compound	symmetry	case	measured	method	remark	result
monoclinic ZrSnO4	P2/c	-	-	AFQMC on cohesion (with the RPA's size correction)	-	AFQMC atomization energy per atom 6.24 eV per atom; correlation share of E_coh 37 %
cubic Rh2MnAl	Fm-3m	-	-	r2SCAN	-	magnetic moment 0.00 μB per atom
orthorhombic Y3Cu(120)	Pnma	-	-	r2SCAN	-	specific surface energy 1.15 J/m^2
cubic diamond (carbon)	-	-	bulk modulus 442 GPa (diamond, isothermal)	r²SCAN+rVV10	-	bulk elastic modulus 454 GPa
Mn2Fe7	P-3m1	(10-10) surface	-	r2SCAN	-	work function 4.07 eV
tetragonal Mn6ZnGeN2(201)	P4/mmm	-	-	r2SCAN	-	specific surface energy 1.32 J/m^2
SrFe2O4	P21/c	-	-	r²SCAN+U	-	magnetic moment 0.00 μB per atom
BiSb3S6	P21/m	-	-	G0W0 from r²SCAN (with r²SCAN's spin-orbit coupling added)	-	computed energy of the minimum direct gap above Eg in G₀W₀ with SO coupling 0.09 eV
tetragonal MgCN2 (magnesium cyanamide)	I-42d	-	MgCN2 (R-3m): formation enthalpy -60.3 kcal/mol (298 K)	r2SCAN	-	enthalpy of formation -0.66 eV per atom
monoclinic Zn2TeS	Cm	-	-	r2SCAN	-	shear modulus 30 GPa; elastic modulus (E) 77 GPa
orthorhombic YIrSn	Pnma	-	-	r2SCAN	-	bulk elastic modulus 129 GPa
pyrophanite (manganese titanate)	-	-	-	G0W0 from HSE06	-	minimum direct quasiparticle gap within a single spin channel (G_0W_0, HSE06 starting point) 4.25 eV; CBM spin splitting ΔE_CBM (G₀W₀/HSE06) 0.00 eV; HSE06+G0W0 band gap 4.19 eV; energy separation between spin-up and spin-down valence band maxima from one-shot GW on HSE06 0.00 eV
orthorhombic FeB (iron monoboride)	Cmcm	-	FeB (Pnma): formation enthalpy -71.2 kJ/mol (powder, 298 K)	r2SCAN	-	enthalpy of formation -0.27 eV per atom
triclinic Cu2InAlSe3S(11-1)	P1	-	-	r2SCAN	-	specific surface energy 0.47 J/m^2
orthorhombic TiPt2	Immm	-	-	r2SCAN	-	V/N 15.2 Å3/atom
NaBaNb2O6	P4/mmm	-	-	r2SCAN	-	ΔE vs. competing phases -3 meV atom⁻¹; cohesion energy 6.24 eV per atom; DOS at the Fermi level 0.19 per eV per atom
orthorhombic AlTi2O5	Cmcm	-	-	r²SCAN+U	the magnetic order is undecided	magnetic moment 0.12 μB per atom
Mg5VO6	C2/m	(131) surface	-	r²SCAN+U	-	ionization energy 2.40 eV
orthorhombic strontium zirconate(010)	Pnma	-	-	r2SCAN	-	specific surface energy 1.25 J/m^2
KBaBiO4	P4/nmm	-	-	HSE06	-	computed band gap 2.37 eV
monoclinic Hg2Zn2TeSe3	C2	-	-	HSE06 with spin-orbit coupling	-	minimum direct gap minus fundamental gap from HSE06 with spin-orbit coupling 0.00 eV; spin–orbit lowering of the HSE06 gap Eg 0.15 eV
tetragonal SmAgF4	I4_1/amd	-	-	r2SCAN	-	enthalpy of formation -3.33 eV per atom
rhombohedral FeCo3Ni3	R3m	-	-	r2SCAN	-	enthalpy of formation 0.01 eV per atom
rhombohedral BaSr4O5	R-3m	-	-	the RPA on formation and cohesion (on r²SCAN's orbitals)	-	random-phase-approximation (RPA) formation energy -2.97 eV per atom; RPA atomization energy per atom 4.99 eV per atom
FeAl	P4/mmm	-	FeAl (Pm-3m): volume 12.32 Å³/atom (diffraction)	r2SCAN	-	V/N 12.6 Å3/atom
tetragonal Li3SrPd	I4mm	-	-	r2SCAN	-	shear modulus 11 GPa; elastic modulus (E) 28 GPa
Na2LiP	P63/mmc	-	-	r²SCAN+rVV10	-	crystal density 1.76 g/cm³; ΔE vs. competing phases -3 meV atom⁻¹; cohesion energy 2.43 eV per atom
hexagonal Ba3Sb2P	P-62m	-	-	r2SCAN	-	V/N 40.0 Å3/atom
tetragonal Zr2RhAu3(110)	P4mm	-	-	RPBE	-	E_ads(O) from RPBE -0.72 eV
trigonal Ti6CN	P-31c	-	-	r2SCAN	-	crystal density 4.61 g/cm³; ΔE vs. competing phases 58 meV atom⁻¹; cohesion energy 5.84 eV per atom; DOS at the Fermi level 0.75 per eV per atom
trigonal GaAl(PO4)2	P3_121	-	-	HSE06	-	computed direct band gap 7.20 eV
Ti4Ni4Ge7	I4/mmm	(100) surface, no spin	-	r2SCAN	-	specific surface energy 1.48 J/m^2